Computed values

DFT-LDA run on Pb2Cd2SeS3 [I4/mmm, no. 139] finished: E_f = -0.52 eV/atom
vdW-DF-cx run on monoclinic ZrO2 [P21/c] (remark: doubtful: it includes the strain energy of another functional's geometry) finished: E_f = -3.68 eV/atom [lab value: formation enthalpy = -1101 kJ/mol (at 298.15 K)]